Calculated properties

At the DFT-r2SCAN level, LuNa2GaS4 [I-4] shows a calculated direct band gap of 3.581 eV.
At the WC level, Li2O [Fm-3m] (-4.5% (110) biaxial strain, out-of-plane dimension fixed) shows a calculated direct band gap of 5.735 eV.
According to SCAN0, BeCd3Te4 [P3m1] has a calculated direct band gap of 2.585 eV.
According to RS-DDH, YInF6 [Fm-3m] has a calculated direct band gap of 11.40 eV.
According to DFT-PBEsol, Cd2ZnS3 [P3m1] has a calculated direct band gap of 1.152 eV.
At the DFT-r2SCAN level, Ga2AlN3 [I-4m2] (under uniaxial strain of +0.8% in the [110] direction) shows a calculated direct band gap of 2.868 eV. In experiments on Ga2AlN3 (alloy, P63mc), the band gap is 4.09 eV (film, photoluminescence peak).
According to GW (G₀W₀@r2SCAN), Ca4SbCl5 [Immm] has a calculated direct band gap of 3.051 eV.
At the DFT (LDA) level, SiO2 [C2] (under uniaxial strain of -0.75% in the [100] direction) shows a calculated direct band gap of 5.721 eV. Measurements on unstrained SiO2 (P42/mnm) find an optical gap of 8.75 eV (single crystal, 290 K, optical absorption threshold).